Compound; Space group; Functional; Remark; E_f [eV atom⁻¹]; measured
RhCu2Al4; No. 65; LDA; -; -0.51; -
Fe14CoPd; I4/mmm; r2SCAN; doubtful: it includes the strain energy of another functional's geometry; -0.03; -
Mn3CP; Cmcm; SevenNet-l3i5 (machine-learned potential); doubtful: it relaxed to a cell whose proportions differ from the given one's by over 8%; -0.35; -
LiLaTe2; No. 166; PBEsol; -; -1.34; -
In2SnGeTe4; No. 10; WC; doubtful: it includes the strain energy of another functional's geometry; -0.24; -
Pt3Al; No. 59; vdW-DF; doubtful: it includes the strain energy of another functional's geometry; -0.53; Pt3Al (P4/mbm): formation enthalpy -280 kJ/mol (quoted from the de Boer 1988 and Pretorius 1991 compilations)
Pb4SnS2Se3; No. 166; PET-OMat-S (machine-learned potential); -; -0.53; -
Sb2Se3; No. 164; rev-vdW-DF2; -; -0.26; Sb2Se3 (orthorhombic, Pnma): formation enthalpy -127.6 kJ/mol (298 K)
Ni6AgAuZn4; I4/mmm; PBEsol; -; -0.13; -
CdRhF6; No. 148; r2SCAN; -; -2.01; -
SrMoF6; R-3m; MS-B86bl; doubtful: it includes the strain energy of another functional's geometry; -2.79; -
Lu2S2Te; No. 71; PET-OMat-S (machine-learned potential); -; -1.83; -